Compound	Symmetry	Theory	Formation energy [eV/atom]	measured
CuNiCo3O8	Cm	r2SCAN+U	-0.93	-
NaCN (sodium cyanide)	Imm2	HSE06	-0.19	NaCN (Fm-3m): formation enthalpy -91 kJ/mol
KNbF6	P-31c	r2SCAN	-3.39	-
CaHfSiO5	P-1	PBE	-3.18	-
Li3Bi (lithium bismuthide)	I4/m	PBE	-0.45	Li3Bi (Fm-3m): formation enthalpy -232.3 kJ/mol
Pb3O4	P-1	r2SCAN+rVV10	-1.14	Pb3O4 (tetragonal, P42/mbc): formation enthalpy -734.7 kJ/mol, or -1.088 eV/atom (298 K)
C3H6S4	P1	r2SCAN+D4	-0.04	-
CaCo4O5	R-3m	r2SCAN+U	-1.60	-
K2NiF5	Immm	r2SCAN+U	-2.52	-
Cs3Au4Ga	Pmmn	r2SCAN	-0.27	-
LaMn3Cr4O12	P1	r2SCAN+U	-2.40	-
Co2O(SeO4)Cl	P21/m	r2SCAN+U	-0.93	-
Mn2Co4GaP	P4/mmm	r2SCAN	-0.33	-
LuRhO3	Pnma	r2SCAN	-2.41	formation enthalpy -2.45 eV per atom (at 298 K, by a solid-electrolyte electrochemical cell)
BaBiAuO2	Cmcm	r2SCAN+rVV10	-1.53	-
ThOs	P6_3/mmc	r2SCAN+rVV10	0.17	-
Sr2BN2Cl	Pnma	r2SCAN	-1.71	-
Cs3Tl2InBi2	Cmcm	PBE	-0.28	-
PbFe4O2F10	Amm2	r2SCAN+U	-2.38	-
LiNiF4	Cmc2_1	r2SCAN+U	-2.24	-
LaRhSbO6	P312	r2SCAN	-2.00	-
chalcopyrite silver gallium selenide	-	r2SCAN	-0.54	formation enthalpy -239.4 kJ/mol, or -0.6203 eV/atom (298 K, EMF)
TiRu2Zn	Fm-3m	r2SCAN	-0.38	-
NaReO4	P4/nbm	r2SCAN	-1.94	NaReO4 (I41/a): formation enthalpy -1042 kJ/mol (298.15 K)
Sr(OH)2·2H2O	Cm	r2SCAN+rVV10	-1.47	-
CsCuO2	Cmcm	r2SCAN+rVV10	-1.17	-
Na2ZnAlF7	Imma	r2SCAN	-3.23	-
BaZnF4 (barium zinc fluoride)	Cmc2_1	r2SCAN0	-3.52	-
zinc-blende beryllium oxide	-	r2SCANh	-2.99	BeO (P63mc): formation enthalpy -143.1 kcal/mol (298 K)
BeGaReO6	P21	r2SCAN	-2.04	-
Y3Mn2Si3	Cmcm	r2SCAN	-0.74	-
Ba2Zr2Fe2As4O	I4/mmm	r2SCAN	-1.30	-